Computed values

## CuRu₂Hf₃ [P4/mmm, #123]
WC results
density of states within about 0.2 eV of the Fermi energy: 0.524 states/eV per atom

## Mo₄TaHf [Cmmm, #65], in the unit cell of TiTaMo₄
DFT (r2SCAN) results
room-temperature resistivity: 5.1 uOhm cm

## CsCl-type AlPd
vdW-DF3-opt2 results
density of states within about 0.2 eV of the Fermi energy: 0.316 states/eV per atom
average band velocity magnitude at EF: 10.01 10⁵ m/s

## 1T-NbTe₂, at 2 GPa
r2SCAN+D3(BJ) results
cell volume per atom: 25.6 Å^3/atom
experiment: NbTe2 (C2/m) at ambient pressure: volume 26.20 Å³/atom (diffraction)

## Cd₂GeTe₄ [I4̄, #82], in the unit cell of Hg₂GeTe₄
hybrid DFT (HSE06) results
theoretical bandgap: 1.32 eV

## IrLaAs [I4₁md, #109], -2% isotropic strain within the (100) plane
DFT-PBEsol results
lowest optical-branch frequency at the BZ center (negative for an imaginary mode): 52.45 cm-1

## InHf₄LiC₂ [P6̄m2, #187]
r2SCAN+D3(BJ)-ATM results
cell volume per atom: 17.7 Å^3/atom

## VSi₂ [P6₂22, #180], in the unit cell of HfSi₂
PET-MAD-S 1.6 (machine-learned potential) results
lowest optical-branch frequency at the BZ center (negative for an imaginary mode): 171.0 cm-1

## YCuSi [P4/nmm]
DFT (r2SCAN) results
out-of-plane (c-axis) ρλ product: 37.83 10⁻¹⁶ Ω m²

## ordered Sc₀.₅Ga₀.₅N [Cm, #8], ε_[010] = +2%, uniaxial
hybrid DFT (HSE06) results
a: 11.31 Å
lattice constant b: 3.451 Å
unit-cell edge length c: 6.029 Å
density ρ: 4.723 g/cm³
average nearest-neighbor distance ⟨dNN⟩: 1.984 Å
minimum first-shell coordination distance d_min of Sc: 2.054 Å

## Al₃GaIn₂Sb₆ [P4̄m2, #115]
r2SCAN+SOC results
theoretical bandgap: 0.63 eV

## Sc6Se3TeO2 [C2/m]
TM results
theoretical bandgap: 0.00 eV

## CaBi2SnO6 [R3]
DFT-PBEsol results
c33: 110.4 GPa
c44: 39.24 GPa
ν (Hill average): 0.340
polycrystalline P-wave velocity: 4.240 km/s
polycrystalline transverse sound velocity: 2.087 km/s
Debye characteristic temperature from elastic data: 285.2 K

## Ag₂SrSe₂ [P3̄m1, #164]
HISS+SOC results
lowest optical-branch frequency at the BZ center (negative for an imaginary mode): 54.98 cm-1

## BaMg₂SbBi [P3m1, #156]
WC results
hole effective mass (harmonic mean over directions): 0.189 m_0

## AlAgMg₂ [P6₃/mmc, #194], in the unit cell of Mg₂PdAl
r2SCAN+SOC results
density of states within about 0.2 eV of the Fermi energy: 0.253 states/eV per atom

## BP [R3̄m, #166]
DFT (r2SCAN) results
energy relative to zinc blende: 107.2 meV atom⁻¹

## Sr2TaNO3 [Cmcm]
r2SCAN+rVV10 results
cell volume per atom: 14.6 Å^3/atom

## Hf3VC4 [Pm-3m]
hybrid DFT (HSE06) results
density of states within about 0.4 eV of the Fermi energy: 0.234 states/eV per atom
G_VRH: 199.9 GPa
Young's modulus (Voigt–Reuss–Hill average): 476.3 GPa
HfC–VC mixing energy (Fm3̄m endmembers as reference): 158.3 meV atom⁻¹
ν (Hill average): 0.192
polycrystalline P-wave velocity: 6.798 km/s

## AgBSe₂ [Cc, #9]
PET-MAD-S 1.6 (machine-learned potential) results
cell volume per atom: 23.5 Å^3/atom

## cubic SrSi₂
DFT (r2SCAN) results
G_VRH: 35.32 GPa
Young's modulus (Voigt–Reuss–Hill average): 89.42 GPa
c11: 91.12 GPa
c12: 49.96 GPa
c44: 50.70 GPa
ν (Hill average): 0.266

## Al₃GaSeTe₅ [Pm, #6]
r2SCAN+rVV10 results
cell volume per atom: 29.1 Å^3/atom

## PbBaS₂ [R3̄m, #166]
AFQMC results
E_coh: 4.330 eV/atom

## CuCo₂Ti₂ [Immm, #71], in the unit cell of Ti₂Co₂Al
PET-OMat-S (machine-learned potential) results
lowest optical-branch frequency at the BZ center (negative for an imaginary mode): 96.32 cm-1

## Nb₂ScSi [P4/mmm, #123], in the unit cell of ScNb₂Al
DFT-PBEsol results
theoretical bandgap: 0.00 eV

## MgSrBaAs₂ [Cmc2₁, #36]
DFT-PBEsol results
hole effective mass (harmonic mean over directions): 0.428 m_0
G_VRH: 25.03 GPa
Young's modulus (Voigt–Reuss–Hill average): 62.14 GPa
ν (Hill average): 0.241
polycrystalline P-wave velocity: 4.049 km/s

## MoZnO₄ [P2₁/c, #14]
DFT-PBEsol results
remark: doubtful: the cell may not be fully relaxed
average electronic part of the relative permittivity: 2.423

## CoTe₅ [P2/m, #10], at 3 GPa
hybrid DFT (HSE06) results
density of states within about 0.2 eV of the Fermi energy: 0.476 states/eV per atom

## Ca₂NaAsO [P4/mmm, #123]
hybrid DFT (HSE06) results
theoretical bandgap: 1.72 eV

## ScAcNa₂Se₄ [P2/m, #10]
DFT-PBEsol results
remark: doubtful
electron effective mass m*: 0.64 m_0

## In4Bi3N [P-43m]
PET-OMAD-S (machine-learned potential) results
remark: doubtful: the cell and its end members may not have kept one structure
InN–InBi mixing energy (F4̄3m endmembers as reference): 155.7 meV atom⁻¹

## Pt₂SnSe₆ [C2/m, #12]
r2SCAN+rVV10 results
cell volume per atom: 23.5 Å^3/atom